trigonal Hf2TiC3 in P-3m1
functional: PBEsol
DOS within ~0.4 eV of EF: 0.154 states/eV per atom

PtAl2, (110) film, about 8 Å thick, with In for the outermost Al
functional: PBEsol
avg. NN distance rNN: 2.532 Å
geometric thickness (center to center of the outermost atoms): 6.991 Å
separation between a replacement atom and the closest atom in the rest of the thin film: 2.646 Å

triclinic ordered ZrSe0.75S1.25 in P1
functional: PET-MAD-S 1.6 (machine-learned potential)
compression modulus: 81 GPa

HfTiSi3Ge in Cm
functional: r2SCAN
DOS within ~0.4 eV of EF: 0.273 states/eV per atom

Pb4S3Se in R-3m, (11-20) surface, 8.4 Å film
functional: HSE03
E_vac − E_VBM: 4.9 eV

In3NP2 in P3m1, (11-20) surface, 3.9 Å film
functional: LDA
E_vac − E_VBM: 5.6 eV

cubic IrInBi in F-43m
functional: PBEsol
DOS within ~0.2 eV of EF: 0.460 states/eV per atom
Fermi-surface average of vF: 6.877 10⁵ m/s

monoclinic In6As5Sb in Pm, Cd on the In site (site 3 of 6), 8.33% Cd substitution
functional: PBE
unit cell dimension a: 7.697 Å
lattice parameter b: 4.377 Å
c-axis length: 10.90 Å
mean distance between the dopant and its 4 nearest neighbours: 2.670 Å
change in average atomic volume: -0.341 %

Hf3CN2 in Immm, (001) surface, 9.6 Å film
functional: r2SCAN
avg. NN distance rNN: 2.210 Å
vertical distance between the film's topmost and bottommost nuclei: 7.933 Å
minimum distance between any two atoms: 2.142 Å

Sn3SiGe4 in P-43m, P substituting for Ge, 25% P
functional: PBEsol
remark: doubtful
DOS within ~0.4 eV of EF: 0.293 states/eV per atom

monoclinic SnGe2Se3 in Cm
functional: PBEsol
minimum distance between any two atoms: 2.628 Å

α-RbAlF4 in P4/mbm, (100) surface, 10.4 Å film
functional: PBE
avg. NN distance rNN: 1.980 Å
vertical distance between the film's topmost and bottommost nuclei: 9.952 Å
minimum distance between any two atoms: 1.753 Å

tetragonal RuCoNiCu in I-4m2, (100) surface plane, 3.6 Å thick film
functional: LDA
remark: doubtful: the gap is so narrow that the bands may be crossed or inverted
calculated bandgap energy: 0.0 eV

monoclinic Cd2Zn4S3Te2Se in Cm
functional: Stillinger-Weber (force field)
compression modulus: 72 GPa

InGa3Te4 in P3m1, neutral Te interstitial, 32-atom cell, from the pure elements
functional: PBE+D3
remark: doubtful: it includes the strain energy of another functional's geometry
E_form: 1.5 eV

orthorhombic PdS2 in Pbca, sheet, 1 layer
functional: r2SCAN
E_vac − E_VBM: 5.8 eV

hexagonal TaSe2 in P6_3/mmc
functional: PBE+D3(BJ)
V/N: 21 Å3/atom
experimental value: volume 21.58 Å³/atom (diffraction)

C54 TiGe2 in Fddd, (001) surface, 11.0 Å film
functional: PBEsol
workfunction: 4.0 eV

orthorhombic In2GaAs3 in Imm2, (100) surface plane, 6.4 Å thick film
functional: PBE
surface energy per unit area: 0.5 J/m2

orthorhombic Ti2CoAl3 in Pmm2
functional: PBEsol
unit cell dimension a: 3.838 Å
lattice parameter b: 3.919 Å
c-axis length: 11.51 Å

wurtzite AlN, (10-10) surface plane, 10.8 Å thick film
functional: r2SCAN
surface energy per unit area: 2.4 J/m2

orthorhombic Ta3Ge4Si2 in C222, (001) surface plane, 13.3 Å thick film
functional: PBEsol
surface energy per unit area: 2.0 J/m2

face-centered cubic Pd, (111) surface plane, 4.5 Å thick film
functional: PW91
remark: doubtful
DOS within ~0.2 eV of EF: 2.252 states/eV per atom

MnP-type NiGe
functional: PBE
remark: doubtful: it includes the strain energy of another functional's geometry
E_f: -0.3 eV per atom

rhombohedral ordered Ga0.5Al1.5O3 in R3, neutral Al vacancy (site 1 of 3), 40-atom cell, chemical potentials of the pure elements
functional: MACE-MPA-0 (machine-learned potential)
E_form: 11.8 eV

tetragonal NiAgCu2 in I-4m2
functional: r2SCAN
V/N: 13 Å3/atom

orthorhombic ordered Si0.5Sn0.5 in Imm2, (100) surface plane, d_slab = 8.4 Å, hydrogen termination
functional: PBEsol
E_vac − E_VBM: 4.5 eV

tetragonal HgZn4As3 in P4/mmm, neutral interstitial Hg, 32-atom cell, chemical potentials of the pure elements
functional: r²SCAN+rVV10
remark: doubtful: it includes the strain energy of another functional's geometry
E_form: 2.4 eV

ZrTiO4 in I-4m2, (100) surface, 7.7 Å film
functional: PBEsol
remark: doubtful: it includes the strain energy of another functional's geometry
surface energy per unit area: 0.7 J/m2

monoclinic InScO3 in C2/m, (001) surface plane, 19.7 Å thick film
functional: PET-OMAD-S (machine-learned potential)
surface energy per unit area: 0.8 J/m2

monoclinic Fe3Ni2 in C2/m
functional: LDA
remark: doubtful: it includes the strain energy of another functional's geometry
E_f: 0.0 eV per atom

monoclinic La2ScInO6 in P2_1/c, (010) surface plane, 8.6 Å thick film
functional: PBE
avg. NN distance rNN: 2.154 Å
vertical distance between the film's topmost and bottommost nuclei: 7.545 Å
minimum distance between any two atoms: 2.010 Å